[PBEsol] Cd3Zn3S5Se (space group P3m1, no. 156): reciprocal of the direction-averaged inverse hole effective mass = 0.335 m_0, G_VRH = 22.53 GPa, aggregate Young's modulus Y (VRH) = 60.72 GPa, elastic tensor component C11 = 95.86 GPa, elastic tensor component C12 = 52.32 GPa
[LDA] InGa4N5 (space group R3m): electron effective mass = 0.13 m_0
[SevenNet-0 (machine-learned potential)] Zn3SSe2 (space group P3m1, no. 156): cell volume per atom = 22.5 A^3/atom
[PBE] Pb2CGe (space group R3m, no. 160): near-Fermi-level density of states (DOS, window half-width ≈ 0.2 eV) = 0.238 states/eV per atom
[PBE] MoIrGe2 (space group P2_1, no. 4), (001)-plane biaxial strain: -2.4%: near-Fermi-level density of states (DOS, window half-width ≈ 0.2 eV) = 0.596 states/eV per atom
[PET-OMat-S+D3(BJ) (machine-learned potential)] GaAlBi2 (space group P-4m2, no. 115): cell volume per atom = 32.3 A^3/atom
[PBE] SnGe2Te3 (space group Cm): heat of formation = -0.15 eV per atom
[HSE06@PBE] Cs2PbSnI6 (space group P4/m, no. 83), at p = 2 GPa: calculated minimum vertical band gap = 0.584 eV; vs lab value: Cs2PbSnI6 (alloy, Pnma): band gap = 1.35 eV (film, optical absorption onset)
[PBE] dhcp Al, (0001)-plane biaxial strain: +3%: cell parameter a = 2.939 angstrom, lattice parameter c = 9.108 angstrom, calculated density = 2.630 g/cc, mean nearest-neighbour distance = 2.840 angstrom, shortest Al nearest-neighbour distance = 2.840 angstrom, d_max from Al to its first coordination shell = 2.939 angstrom; vs lab value: unstrained Al (Fm-3m): density = 2.7 g/cm³ (cast)
[PET-OMat-S (machine-learned potential)] LiNbO3 (space group C2/m, no. 12), uniaxial strain ε = +1.6% along [010]: cell volume per atom = 13.2 A^3/atom; vs lab value: unstrained LiNbO3 (R3c): volume = 10.62 Å³/atom (diffraction)
[PBE] NaCl-type VO (remark: without LO-TO splitting): highest-frequency Γ mode without LO–TO splitting = 210 cm^-1
[PET-OMat-S (machine-learned potential)] hcp Os, (0001)-plane biaxial strain: +0.75%: energy difference ΔE with respect to the unstrained lattice = 3.711 meV atom⁻¹, mean in-plane stress (negative in compression) = 5.418 GPa